Computed values

Pb₂Sn₂Se₂TeS [Pmm2, no. 25] / PET-OMat-S (machine-learned potential) / highest zone-centre vibration of the computed cell: 186.1 cm⁻¹
B1 aluminum nitride, -2.4% biaxial strain in the (001) plane / r²SCAN+D3(BJ)-ATM / volume: 7.9 Å³ per atom; vs observed: unstrained AlN (P63mc): volume 10.43 Å³/atom (diffraction)
LiCdAs [R3̄m, no. 166] / HSE / calculated band gap: 0.59 eV
CaCuSn [P4/nmm, no. 129] / r²SCAN+rVV10 / volume: 22.9 Å³ per atom
Ca₂Au₂AsP [P3m1, no. 156], +5.4% shear strain between [0001] and [11-20] / CAM-B3LYP / energy relative to the unstrained cell: 5.123 meV/atom / shear stress: 1.359 GPa
Si₃GeCl₈ [Pm, no. 6] / r²SCAN+D3(BJ) / formation energy: -1.11 eV per atom
Au₂SbTe [Amm2, no. 38] / GGA-PBEsol / density: 11.38 g/cm³ / mean distance to the nearest neighbour: 2.733 Å / lattice constant a: 4.513 Å / lattice constant b: 5.598 Å / lattice constant c: 7.426 Å / mean distance from the Au site to its 7 nearest neighbours: 2.843 Å
RuCo₂Ga [Fm3̄m, no. 225] / HSE / magnetic moment: 1.28 μB per atom
Zr₂AuAl₂ [P4/mbm, no. 127] / AM05 (remark: doubtful: it includes the strain energy of another functional's geometry) / formation energy: -0.59 eV per atom
HfZrO [P3m1, no. 156] / SCAN+rVV10 / density of states within about 0.2 eV of the Fermi level: 0.239 states/eV per atom / mean Fermi velocity: 6.486 10⁵ m/s
ZrTaRu2 [P4/mmm] / PET-OMat-S (machine-learned potential) / shear modulus (Hill average): 55.61 GPa / Young's modulus (Hill average): 152.5 GPa / elastic constant C11: 330.0 GPa / elastic constant C12: 143.8 GPa / elastic constant C13: 174.0 GPa / elastic constant C33: 193.8 GPa
BiTeF [P6₃mc, no. 186], +2% biaxial strain in the (0001) plane / AM05 / calculated smallest direct gap: 1.371 eV
ilmenite-type lithium niobate [R3̄, no. 148], +0.5% biaxial strain in the (0001) plane / GGA-PBEsol / energy relative to the unstrained cell: 0.547 meV/atom / mean in-plane stress, positive in tension: 1.576 GPa
Zn₄OTeS₂ [P4̄2m, no. 111] / GGA-PBEsol / volume: 19.0 Å³ per atom
LiAg2SbS4 [I-4] / SOGGA11 / calculated band gap: 1.29 eV
TaTiW₆ [Cmmm, no. 65] / GGA-PBEsol / formation energy: -0.08 eV per atom
CsKZrF₆ [P312, no. 149], -1.5% biaxial strain in the (10-10) plane / HSEsol / calculated band gap: 8.92 eV
CaTe (calcium telluride) [P6₃/mmc, no. 194] / GGA-PBEsol / volume: 38.6 Å³ per atom; vs observed: CaTe (Fm-3m): volume 31.93 Å³/atom (diffraction)
ZrTiN2 [Pmmn] / PET-OMAD-S (machine-learned potential) (remark: without LO-TO splitting) / highest zone-center phonon: 557 cm⁻¹
K2NaLiZn2Te4 [C222] / DFT-LDA (remark: doubtful) / hole mass (harmonic mean over directions): 0.642 m_e
Ba₂GaNbO₆ [Fm3̄m, no. 225], -1.5% biaxial strain in the (111) plane / HSE / calculated band gap: 4.83 eV
ZrAg₅ [P6̄2m, no. 189] / r²SCAN+SOC / volume: 18.0 Å³ per atom
Ba₂AgP [R3̄m, no. 166], on the lattice of Ba2AgAs / HSE / calculated smallest direct gap: 1.480 eV
LaYMn₂Fe₂P₄ [C222, no. 21] / GGA-PBEsol / bulk modulus: 142 GPa